Calculations on KGaSe2 (C2/c) with GGA-PBEsol yield an a of 8.308 Å, a cell length b of 10.47 Å, a c lattice constant of 6.279 Å, a theoretical density of 3.801 g/cm³, a ⟨d_NN⟩ of 2.656 Å and a β angle of the conventional unit cell of 121.4 deg.

Calculations on LTO La2NiO4 with r²SCAN yield an a of 5.469 Å, a cell length b of 12.43 Å and a c lattice constant of 5.618 Å. As measured, it has a = 5.442, b = 12.49, c = 5.536 Å (diffraction, on the paper's own axes).

With r²SCAN, we obtain for P_As (site 2 of 2) in In3N2As (P3m1, No. 156) (sublattice concentration 1/6) an a of 3.750 Å, a c lattice constant of 18.86 Å, an average bond length at the dopant site (4 nearest neighbors) of 2.485 Å and a change in average atomic volume of -0.583 %.

Calculations on InGaBAs3 (Imm2, No. 44) with r²SCAN yield an a of 3.846 Å, a cell length b of 3.847 Å and a c lattice constant of 17.19 Å.

With r²SCAN, we obtain for BiNiF6 (R-3) (remark: doubtful) an a of 5.289 Å.

With r²SCAN, we obtain for Ca_Hf (13-fold site) in Hf5Te4 (I4/m, No. 87) (sublattice concentration 1/15) an a of 10.79 Å, a c lattice constant of 3.842 Å, an average bond length at the dopant site (13 nearest neighbors) of 3.355 Å and a change in average atomic volume of 2.731 %.

Calculations on SrCuZn2Ga (Imm2, No. 44) with r²SCAN yield an a of 4.299 Å, a cell length b of 4.319 Å, a c lattice constant of 10.46 Å, a theoretical density of 6.015 g/cm³, a ⟨d_NN⟩ of 2.654 Å and a shortest interatomic distance d_min of 2.481 Å.

With r²SCAN, we obtain for HfPd3 (R-3m) an a of 5.617 Å, a c lattice constant of 20.80 Å, a theoretical density of 13.09 g/cm³, a ⟨d_NN⟩ of 2.787 Å and a shortest interatomic distance d_min of 2.769 Å.

Calculations on S_O (next to 1 Ir) in Ba2IrO4 (I4/mmm, No. 139) (sublattice concentration 1/20) with r²SCAN yield an a of 4.031 Å, a c lattice constant of 13.62 Å, an avg. dopant–NN distance of 2.326 Å and a change in average atomic volume of 3.076 %.

Calculations on Au_Ge in Hf2Ge (I4/mcm, No. 140) (sublattice concentration 1/8) with GGA-PBEsol yield an a of 6.570 Å, a c lattice constant of 5.277 Å, an average bond length at the dopant site (10 nearest neighbors) of 2.800 Å and a change in average atomic volume of 1.086 %.

Calculations on Mg5CuZn4 (P4/mmm, No. 123) with r²SCAN yield an a of 3.210 Å and a c lattice constant of 16.38 Å.

Calculations on Rh3Ni7 (C2/m, No. 12) with GGA-PBEsol yield an a of 12.92 Å, a cell length b of 3.578 Å, a c lattice constant of 5.065 Å, a theoretical density of 10.41 g/cm³, a ⟨d_NN⟩ of 2.501 Å and a β angle of the conventional unit cell of 101.4 deg.